Simulation summary

α-cristobalite GeO2 (space group P41212); DFT-PBE; cell volume per atom 15.7 Å³/atom; vs experimental value: GeO2 (P42/mnm): volume 9.22 Å³/atom (diffraction)
Sb (space group P4/mmm); DFT-PBE; cell volume per atom 30.0 Å³/atom; vs experimental value: Sb (R-3m): volume 29.99 Å³/atom (78 K, diffraction)
Ge4SSe2Te (space group Pm), uniaxial strain ∥ [010]: -2%; rev-vdW-DF2; cell volume per atom 24.2 Å³/atom
NbRu3O8 (space group Cmmm), uniaxial strain ∥ [100]: -3%; MACE-MPA-0 (machine-learned potential); cell volume per atom 11.2 Å³/atom
Ba2ZrS4 (space group I4/mmm); WC; cell volume per atom 27.2 Å³/atom
In2Ga3P2As3 (space group Cm), under biaxial strain of +1% in the (010) plane; DFT-PBEsol; cell volume per atom 24.0 Å³/atom
BaAl4 (space group I4/mmm), at 1 gigapascals; DFT-r2SCAN; cell volume per atom 23.1 Å³/atom
Co2NiSi6 (space group I4/mmm), under biaxial strain of +1% in the (001) plane; DFT-PBEsol; cell volume per atom 12.7 Å³/atom
HfOs (space group Pm-3m), under biaxial strain of +2% in the (111) plane; DFT-PBE; cell volume per atom 17.7 Å³/atom; vs experimental value: unstrained HfOs (Pm-3m): volume 16.99 Å³/atom (diffraction)
Ag8S (space group Immm), relaxed from the Imm2 structure; DFT-r2SCAN; cell volume per atom 19.4 Å³/atom
In4GaAlP6 (space group Pm); PET-MAD-S 1.6 (machine-learned potential); cell volume per atom 23.8 Å³/atom
hexagonal Laves phase CaMg2; DFT-PBEsol; cell volume per atom 27.6 Å³/atom; vs experimental value: volume 28.74 Å³/atom (293 K, diffraction)